Simulation summary

- Sb8Se5S7 (Pm): PBE+D3(BJ) theoretical band gap Eg 0.88 eV
- Sb7AsS12 (Pm): PBE0@PBE theoretical band gap Eg 2.24 eV
- NaAlSi(1 0 0) surface (P4/nmm), thickness t = 4.1 Å: r²SCAN theoretical band gap Eg 0.58 eV [lab value: bulk NaAlSi (P4/nmm): band gap 0 eV (a metal, no gap)]
- Cd5S4Se (R3m): PBE theoretical band gap Eg 0.67 eV
- Ge2HfSi3N8 (Pm): PBEsol theoretical band gap Eg 2.53 eV
- TiGeO4 (Cmmm): HSE06 theoretical band gap Eg 2.76 eV
- GeSi2N4 (P21/m), (010) surface, 5.9 Å film: HSE06@PBE theoretical band gap Eg 2.87 eV
- PbCl2-type thorium disulfide(0 0 1) surface (Pnma), thickness t = 8.6 Å: LDA theoretical band gap Eg 2.80 eV
- KAg2SbTe4 (I-42m), (100) surface, 18.3 Å film: RPBE theoretical band gap Eg 0.48 eV
- Sc2AlN3 (I4/mmm): HSE06 theoretical band gap Eg 1.28 eV
- CdSbS2Cl (Pnma): PBEsol theoretical band gap Eg 1.54 eV
- InAlN2(11-20) surface (P3m1), thickness t = 5.0 Å: PBE0@PBE theoretical band gap Eg 2.52 eV [lab value: Al0.5In0.5N (alloy, wurtzite, P63mc): optical gap 2.56 eV (film, sputtered on sapphire, degenerate n-type 10^20-10^21 cm-3, Burstein-Moss shifted)]